Task: estimate the PBE+D3(BJ) result for TaW3S7Se (P3m1).
Answer: average volume per atom 18.0 Å3/atom

Q: What does DFT (LDA) give for MgCd2SSe2 (Imm2) (-3.6% biaxial strain parallel to (001)) (remark: doubtful)?
A: The lowest zone-center optical phonon frequency (negative if imaginary) is 37.56 1/cm.

Q: What does DFT-PBE give for HfTiS4 (P-4m2) (remark: without LO-TO splitting)?
A: The highest Γ-point phonon frequency is 375 1/cm.

Q: What does B3LYP give for Al2NP (P3m1)?
A: The calculated E_gap is 0.78 eV.

Task: estimate the DFT-PBE result for PdAgAl4 (R-3m) (at 7.5 GPa).
Answer: D(E) averaged from about 0.2 eV below to about 0.2 eV above EF 0.332 states/eV per atom

Task: estimate the DFT-PBEsol result for Ag3Zn3CdSn (Pmm2) (-1.6% biaxial strain parallel to (100)).
Answer: average of the two in-plane principal stresses (tension taken as positive) -1.351 GPa

Task: estimate the DFT-PBE result for Sn3SiC4 (P-43m) (P-43m order).
Answer: lattice parameter a 4.902 Å, ρ_calc 6.095 g cm⁻³ and mean NN distance 2.034 Å

Task: estimate the PBE0 result for Cu2FeSiTe4 (Fmm2) (+1.6% biaxial strain parallel to (001)).
Answer: largest single-site spin moment (m_max) 3.415 μB

Task: estimate the HSE06@PBE result for BaBiO2Br (I4mm) (+2% uniaxial strain along [110]).
Answer: calculated direct band gap 3.606 eV

Task: estimate the r2SCAN+SOC result for a sheet of ordered W0.5Mo0.5Te2.
Answer: calculated direct band gap 1.082 eV

Task: estimate the DFT-PBEsol result for HfNbTi2O8 (Cmm2) (+2% uniaxial strain along [100], other dimensions held).
Answer: mean NN distance 1.986 Å, shortest O nearest-neighbour distance 1.943 Å and maximum first-shell bond length around oxygen 2.080 Å

Q: What does DFT-PBE give for yttrium hexaboride (Pm-3m)?
A: The VRH Poisson's ratio is 0.292, the aggregate compressional wave velocity VP is 8.748 km s⁻¹, the transverse wave speed cT in a polycrystalline solid is 4.738 km s⁻¹ and the Debye temperature from elastic wave velocities is 734.9 K.
In experiments on it, the Debye temperature is 706 K (CaB6-type cubic, single crystal, calorimetric, low-temperature specific heat).

Task: estimate the DFT-PBE result for aluminum (+1% biaxial strain parallel to (001)).
Answer: average volume per atom 16.7 Å3/atom
In experiments on unstrained Al (Fm-3m), the volume is 16.60 Å³/atom (diffraction).

Task: estimate the PBE+U result for double perovskite Ba2ZnMoO6 (at a pressure of 4.5 GPa).
Answer: calculated direct band gap 2.672 eV

Q: What does PET-MAD-S 1.6 (machine-learned potential) give for Re2MoO9 (P4/mmm) (+2.4% biaxial strain in the (001) plane)?
A: The average volume per atom is 13.9 Å3/atom.

Q: What does PET-OMat-S (machine-learned potential) give for Sr2HfZrO6 (Pmm2) (at 12 GPa)?
A: The average volume per atom is 13.4 Å3/atom.

Q: What does DFT-PBEsol give for K4HgP2 (R-3m)?
A: The average volume per atom is 34.9 Å3/atom.
Experimentally, it has a volume of 35.78 Å³/atom (diffraction).

Task: estimate the DFT-PBEsol result for Al3NP2 (C222) (-2% [100] uniaxial strain).
Answer: strain energy 2.215 meV per atom and uniaxial normal stress (compression negative) -2.073 GPa

Q: What does SevenNet-l3i5 (machine-learned potential) give for ordered Sc0.5In0.25Al0.25N (P2/m)?
A: The lowest zone-center optical phonon frequency (negative if imaginary) is 90.73 1/cm.

Q: What does CHGNet 0.3.0 (machine-learned potential) give for fluorite-type purple plague?
A: The compression modulus is 105 GPa.

Q: What does DFT-PBEsol give for KCaCO3F (P-6m2) (-3.6% biaxial strain parallel to (0001))?
A: The strain energy is 17.87 meV per atom and the average of the two in-plane principal stresses (tension taken as positive) is -5.750 GPa.

Task: estimate the DFT (LDA) result for ordered Si1.5Ge0.5C (P3m1) (at a pressure of 6 GPa) (remark: doubtful: the average over energy may be far from the value at the Fermi level itself, and can even change the other way).
Answer: D(E) averaged from about 0.4 eV below to about 0.4 eV above EF 0.215 states/eV per atom

Task: estimate the WC result for GaAlSb2 (P-4m2) (+3% uniaxial strain along [110]) (remark: without LO-TO splitting).
Answer: highest Γ-point phonon frequency 319 1/cm

Q: What does BKS (force field) give for coesite (silica)?
A: The average volume per atom is 11.6 Å3/atom.
Measurements on it find a volume of 11.38 Å³/atom (diffraction).

Q: What does DFT-PBE give for MoSn2 (P6_222) (-1.6% biaxial strain parallel to (0001))?
A: The average volume per atom is 19.5 Å3/atom.

Task: estimate the MACE-MPA-0 (machine-learned potential) result for CuGaSe2 (P4/mmm).
Answer: average volume per atom 19.0 Å3/atom
In experiments on CuGaSe2 (I-42d), the volume is 21.76 Å³/atom (293 K, diffraction).

Q: What does DFT-PBEsol give for TaNbC2 (P-6)?
A: The ΔHf is -0.11 eV/atom.

Q: What does DFT (LDA) give for ordered PdSe0.5Te0.5 (P-6m2) (+2% biaxial strain parallel to (0001))?
A: The D(E) averaged from about 0.2 eV below to about 0.2 eV above EF is 0.590 states/eV per atom.

Q: What does DFT-PBE give for Ge2Sn3SiN8 (Pm) (+0.75% biaxial strain in the (100) plane)?
A: The strain energy is 1.129 meV per atom and the average of the two in-plane principal stresses (tension taken as positive) is 1.791 GPa.

Task: estimate the DFT-PBE result for wurtzite tin carbide (P6_3mc) (biaxially strained by +1.5% in the (0001) plane, cell otherwise fixed).
Answer: average electron effective mass 0.07 m₀

Q: What does MACE-MPA-0 (machine-learned potential) give for Au3Cu3Sn2 (P-6m2)?
A: The c44 is 28.35 GPa.

Task: estimate the GW (G0W0 from PBE) result for ordered Hf0.5Zr0.5O2 (Pmmn).
Answer: calculated direct band gap 5.851 eV